Computed values

Compound  Symmetry  Functional  Unit cell dimension a [Å]  Unit-cell edge length c [Å]  measured
Mo1 S1 Se1  P3m1  PBE+D3(BJ)  3.211  24.78  Mo1 S1 Se1 (P3m1): a = 3.25 Å (film, 1 layer, 13 K, STM height profile)